VHfBaSrO6 (space group F-43m), magnetic ordering: ferromagnetic
functional: DFT (PBEsol)
theoretical band gap: 0.00 eV

ordered BiSe1.75S0.25 (space group Cm)
functional: rev-vdW-DF2
theoretical smallest direct gap: 0.663 eV

Al3B5N6As2 (space group Pmm2)
functional: vdW-DF-cx
density of states within about 0.4 eV of the Fermi level: 0.220 states/eV per atom

ordered InP0.2As0.8 (space group Imm2)
functional: DFT (r2SCAN)
remark: doubtful: the gap is so narrow that the bands may be inverted
hole mass (harmonic mean over directions): 0.059 m_e

In2AlPAs2 (space group P3m1)
functional: MS1
formation energy: -0.35 eV/atom

ordered K1.5Na0.5AuAs (space group Pm), P = 8 GPa
functional: hybrid DFT (HSE06)
volume: 23.2 Å³/atom

Fe2B (space group I4/mcm), ε_biax = +2.4% in the (001) plane, all other strains zero
functional: DFT (PBEsol)
mean distance to the nearest neighbour: 2.140 Å
shortest distance from B to its first shell of neighbours: 2.079 Å
longest distance from B to its first shell of neighbours: 2.171 Å

Ru2CoPt4Cu (space group P4/mmm), -1% biaxial strain in the (001) plane
functional: DFT (r2SCAN)
density of states within about 0.2 eV of the Fermi level: 0.897 states/eV per atom
spin polarisation near the Fermi level: -19.81 %
largest spin moment on one atom: 2.267 μB

TaTi2SiGe5 (space group C2)
functional: DFT (PBEsol)
volume: 15.3 Å³/atom

AlScLa2O6 (space group I4/m)
functional: DFT (r2SCAN)
onset of strong absorption (10 per μm): 5.119 eV
reflectance at 589 nm: 13.94 %
refractive index at 589 nm: 2.192
extinction coefficient at 589 nm: 0.000
refractive index at 193 nm: 2.461
extinction coefficient at 193 nm: 0.894

FeSc3Se6 (space group R-3)
functional: DFT (r2SCAN)
elastic constant C44: 24.76 GPa
largest spin moment on one atom: 3.847 μB
Poisson's ratio (Hill average): 0.332
longitudinal speed of sound in a polycrystal: 4.610 km/s
transverse speed of sound in a polycrystal: 2.314 km/s
elastic Debye temperature: 268.0 K

FeRuPd2 (space group P3m1)
functional: DFT (PBEsol)
density of states within about 0.2 eV of the Fermi level: 1.028 states/eV per atom
mean Fermi velocity: 3.453 10⁵ m/s
spin polarisation near the Fermi level: 15.29 %
largest spin moment on one atom: 2.187 μB

Au7Cu2 (space group P-31m)
functional: SevenNet-l3i5 (machine-learned potential)
remark: without LO-TO splitting
highest zone-center phonon frequency: 160 cm-1

Mn4CoFe4 (space group I4/mmm)
functional: DFT (r2SCAN)
formation energy: 0.60 eV/atom

EuMgAl3 (space group I-4m2)
functional: HISS
elastic constant C13: 27.51 GPa
elastic constant C33: 120.4 GPa
elastic constant C44: 51.75 GPa
largest spin moment on one atom: 7.020 μB
Poisson's ratio (Hill average): 0.176
longitudinal speed of sound in a polycrystal: 5.430 km/s

CoPt2W (space group Cmcm), P = 2 GPa
functional: DFT-LDA
density of states within about 0.2 eV of the Fermi level: 0.958 states/eV per atom
spin polarisation near the Fermi level: -16.70 %
largest spin moment on one atom: 0.228 μB

A15 Nb3Si, uniaxially strained by +2.4% along [001]
functional: DFT (PBEsol)
density of states within about 0.2 eV of the Fermi level: 1.244 states/eV per atom
uniaxial stress, positive in tension: 5.320 GPa

Zr8Sc (space group P6/mmm)
functional: r2SCAN+SOC
formation energy: -0.04 eV/atom

MoHf3C2N2 (space group R-3m)
functional: DFT (PBEsol)
remark: doubtful: the k-mesh, or the interpolation on it, may be too coarse
density of states within about 0.2 eV of the Fermi level: 0.283 states/eV per atom

ZnCoCa2O6 (space group C2/m), lattice fixed to that of Ca2IrZnO6
functional: DFT (r2SCAN)
density of states within about 0.2 eV of the Fermi level: 0.443 states/eV per atom
spin polarisation near the Fermi level: -96.65 %
largest spin moment on one atom: 1.709 μB

ordered Cd0.5Zn0.5PbO2 (space group Imm2), P = 2.5 GPa
functional: DFT (r2SCAN)
volume: 17.0 Å³/atom

Mn6O (space group P-31m)
functional: DFT (r2SCAN)
volume: 9.9 Å³/atom

ordered SnS1.5Se0.5 (space group P1)
functional: HSE06+D3
energy relative to the P-1 order: 2.260 meV/atom

LaSI (space group R-3m)
functional: LDA+U+SOC
theoretical smallest direct gap: 2.725 eV

ordered Mg1.5Zn0.5VO4 (space group R-3m), uniaxially strained by +2.4% along [0001]
functional: hybrid DFT (HSE06)
net magnetic moment: 0.14 μB/atom

Sc2OS2 (space group P4/nmm), ε_biax = +3.6% in the (001) plane, all other strains zero
functional: DFT (r2SCAN)
mean distance to the nearest neighbour: 2.329 Å
shortest distance from S to its first shell of neighbours: 2.359 Å
longest distance from S to its first shell of neighbours: 2.812 Å

Ba5SrLa2Sn8 (space group I4/mmm)
functional: hybrid DFT (HSE06)
theoretical band gap: 0.00 eV

GaNi2Cr (space group P4/mmm)
functional: MACE-MPA-0 (machine-learned potential)
shear modulus (Hill average): 56.84 GPa
Young's modulus (Hill average): 151.1 GPa
elastic constant C11: 169.8 GPa
elastic constant C12: 124.8 GPa
elastic constant C13: 133.9 GPa
elastic constant C33: 222.5 GPa

SrCu (space group R-3m), +1.5% biaxial strain in the (0001) plane
functional: DFT (r2SCAN)
volume: 31.9 Å³/atom

GaCu2Ni3 (space group Cmmm), uniaxially strained by +2% along [001]
functional: DFT (r2SCAN)
density of states within about 0.2 eV of the Fermi level: 0.555 states/eV per atom
energy relative to the unstrained cell: 0.893 meV/atom
uniaxial stress, positive in tension: 1.245 GPa

WScLaO6 (space group P312), lattice fixed to that of LaAlWO6
functional: hybrid DFT (HSE06)
theoretical smallest direct gap: 5.079 eV

Cr2B (space group I4/mcm)
functional: WC
volume: 9.2 Å³/atom
expt.: volume = 9.67 Å³/atom (diffraction)